Computed values

- 2H-CuInO₂, -3.6% isotropic strain within the (0001) plane: PBE0 calculated minimum direct energy gap 3.478 eV
- monoclinic ordered Cd₀.₆Hg₀.₂Mg₀.₁Zn₀.₁Te [Pm, #6]: DFT (PBE) calculated minimum direct energy gap 0.274 eV
- monoclinic ordered Ga₀.₂₅Al₀.₇₅N [C2/m, #12]: HSE06@PBE calculated minimum direct energy gap 4.011 eV [experiment: Ga0.25Al0.75N (alloy, wurtzite, P63mc): band gap 5.25 eV (film, 300 K, deep-UV photoluminescence)]
- monoclinic ordered Hf₀.₅Zr₀.₅SiO₄ [P2, #3]: mBJ calculated minimum direct energy gap 5.186 eV